Computed values

Calculations on NaLaHf₂O₆ (P4/mmm) with DFT (PBEsol) yield a calculated minimum direct energy gap of 3.785 eV.
With DFT (PBEsol), we obtain for ilmenite-type CaSnO₃ a calculated minimum direct energy gap of 3.386 eV.
With HSE06@PBE, we obtain for wurtzite MgTe (P63mc) (+2% uniaxial strain along [1-100]) a calculated minimum direct energy gap of 3.206 eV. As measured, unstrained MgTe (β, wurtzite, P63mc) has a band gap of 3.49 eV (direct).
With DFT-LDA, we obtain for monoclinic ZrO2 (P21/c) (+1% uniaxial strain along [001]) a calculated minimum direct energy gap of 3.613 eV. In experiments on unstrained ZrO2 (monoclinic, P21/c), the smallest direct gap is 5.3 eV (electron energy loss spectroscopy).
Calculations on Sb₂STe₂ (R3m) (+1% biaxial strain parallel to (0001)) with PBE+D3(BJ) yield a calculated minimum direct energy gap of 0.368 eV.
With HSE06 hybrid DFT, we obtain for CsRbF2 (P4/mmm) a calculated minimum direct energy gap of 8.107 eV.
Calculations on MgZn₂In₂O₆ (R3m) with DFT (PBE) yield a calculated minimum direct energy gap of 0.994 eV.
With GFN1-xTB (tight binding), we obtain for TiSi3C4 (P3m1) (-4.5% uniaxial strain along [11-20], other dimensions held) a calculated minimum direct energy gap of 0.717 eV.
Calculations on GaAl₃As₄ (P-4m2) with DFT (PBE) yield a calculated minimum direct energy gap of 1.257 eV. In the lab, Ga0.25Al0.75As (alloy, F-43m) shows a smallest direct gap of 2.42 eV (300 K, Schottky barrier photoresponse).
Calculations on BaPbTi₂O₆ (Pmm2) with HSE06 hybrid DFT yield a calculated minimum direct energy gap of 3.486 eV.
Calculations on TiO2 (P6222) with HSE06 hybrid DFT yield a calculated minimum direct energy gap of 4.959 eV. In the lab, TiO2 (anatase, I41/amd) shows a smallest direct gap of 3.98 eV (experiment quoted from earlier work).
Calculations on alpha-GeSe (Pnma) with HSE06@PBE yield a calculated minimum direct energy gap of 1.460 eV. Experiment gives GeSe (Pnma) a smallest direct gap of 1.15 eV (single crystal, room-temperature absorption).
With PBE+D3(BJ), we obtain for InGa₃Se₃S (P3m1) (uniaxial strain ε = +1.5% along [1-100]) a calculated minimum direct energy gap of 0.443 eV.
Calculations on akimotoite (MgSiO3) (R-3) (at 2.5 GPa) with r2SCAN meta-GGA yield a calculated minimum direct energy gap of 7.359 eV. As measured, MgSiO3 (enstatite, Pbca) at ambient pressure has a band gap of 8.8 eV (300 K, normal-incidence specular reflectance).
With r²SCAN+rVV10, we obtain for Ge₈SSe₇ (Cm) (+2.4% biaxial strain parallel to (001)) a calculated minimum direct energy gap of 1.280 eV.
With RPBE, we obtain for tetragonal BiOI (-0.8% biaxial strain parallel to (001)) a calculated minimum direct energy gap of 2.075 eV. In the lab, unstrained BiOI (P4/nmm) shows a smallest direct gap of 1.94 eV (298 K, optical absorption).
Calculations on an ultrathin sheet of Sb₂SeTe₂ (isotropic in-plane strain of +0.5%) with HSE06@PBE yield a calculated minimum direct energy gap of 1.242 eV.
Calculations on β-InSe with PBE+D3(BJ) yield a calculated minimum direct energy gap of 0.369 eV. Experimentally, it has a band gap of 1.34 eV (as the energy of the lowest free exciton, at 17 K, by optical absorption, on a single crystal).
With HSE06@PBE, we obtain for moissanite-6H (SiC) (+2% biaxial (0001) strain at constant perpendicular cell length) a calculated minimum direct energy gap of 4.144 eV. Measurements on unstrained SiC (cubic, F-43m) find a smallest direct gap of 6.0 eV (300 K).
Calculations on 1T-HfSe2 (P-3m1) with GW (G0W0@PBE) yield a calculated minimum direct energy gap of 2.231 eV. When it is measured, the smallest direct gap is 2.02 eV (1T, reflectivity).
Calculations on Hf₈O₁₃ (R-3) (in the Ti₈O₁₃ lattice) with HSEsol yield a calculated minimum direct energy gap of 0.724 eV.
With GW (G0W0@PBE), we obtain for GeC₃O₈ (C2) a calculated minimum direct energy gap of 7.100 eV.
Calculations on Ge₃Cl₈ (P2₁/c) with rev-vdW-DF2 yield a calculated minimum direct energy gap of 1.560 eV.
Calculations on Y₂GeSiO₇ (Cm) with DFT (PBEsol) yield a calculated minimum direct energy gap of 4.453 eV.